Simulation summary

Si27As4 [I-43m] / HSE06 with spin-orbit coupling / offset of the lowest direct bandgap above the fundamental bandgap (HSE06 hybrid functional with spin–orbit interaction): 0.08 eV / SOC-induced band gap narrowing (HSE06): 0.04 eV
Fe2RhPt2Al [P2/m], (001) surface plane / r²SCAN / specific surface energy: 1.61 J/m2
Cs2Ir5O10 [Amm2] / r²SCAN / ΔE_f: -0.94 eV atom⁻¹
Al4Mo5ReN12 [Amm2] / r²SCAN / bulk modulus B: 286 GPa
NaLaSiO4 [Pnma] / HSE / volume per atom: 14.6 Å³ per atom
anti-CdI2-type Ag2F, (01-11) surface plane / r²SCAN (remark: on (01−11), next to Ag and F) / E_FS(H2 dissociation, adjacent fragments, r²SCAN): 0.17 eV
Li7Ba6Cu3MgGe4Si2S24 [P1], P on S's site / r²SCAN / acceptor-related photoluminescence bandwidth (room temperature): 0.33 eV
BaDyCuTe3 [Cmcm], H in an interstitial position / r²SCAN+rVV10, against HSE06's band edges (remark: 4f levels left out) / donor ionization energy: 0.55 eV / acceptor ionization energy: 0.62 eV / deepest defect transition level, from the nearer of the VBM and CBM: 0.55 eV
Rb3Ca2NbO6 [C2/m] / an estimate of Ce³⁺'s light (r²SCAN+U ΔSCF and a learned potential's force constants) / estimated Ce³⁺ Stokes shift: 0.39 eV / estimated bandwidth of each component of the Ce³⁺ emission doublet at room temperature: 269 meV
ZnNiO2 [R-3m] / r²SCAN+U / ΔE_f: -1.41 eV atom⁻¹
Sb2Po3 [R-3m] / r²SCAN+D4 / layer exfoliation energy: 22.5 meV Å⁻²
Fr2PbO2 [P-1] / HSE / calculated band gap E_g: 2.60 eV
Sr4PbO5 [I4/m] / HSE / ΔE_f: -2.39 eV atom⁻¹
PrNdF6 [P321] / HSE (remark: 4f levels left out) / calculated band gap E_g: 9.93 eV
Y5Os4Ge10 [P4/mbm] / r²SCAN / bulk modulus B: 125 GPa
RaNiC2 [P4/nmm] / r²SCAN / bulk modulus B: 59 GPa
Cu2GaO4 [I41/amd], neutral O vacancy / r²SCAN / change in net spin moment caused by a single vacancy: -2 μ_B
Na6Ca4(O2)(SO4)6 [P3] / r²SCAN / volume per atom: 12.6 Å³ per atom
Co2NiSn3 [P6/mmm], (0001) surface / r²SCAN (remark: on the Ni3Sn side of (0001), nearest to Ni) / DFT-r2SCAN reaction barrier for H2S dissociation from the adsorbed molecular precursor: 0.12 eV / E_TS(H2S dissociation, r²SCAN): -0.08 eV
InTa2S4 [Pmm2] / r²SCAN / ΔE_f: -1.09 eV atom⁻¹
ordered Mg0.2Zn0.8O [Pna21], (010) surface plane, slab: large / the study of adsorption in HSE06 (starting from r²SCAN's structures) / HSE06 adsorption energy of OH: 2.09 eV
BaLaY4O8 [Pmn21] / GGA-PBEsol / magnetization M: 0.00 μB per atom
Y11AgNb3IO28 [P2] / HSE / calculated band gap E_g: 2.97 eV
Fe2AlB2 [I41/amd] / r²SCAN / lowest E_f (antisite pair): 1.93 eV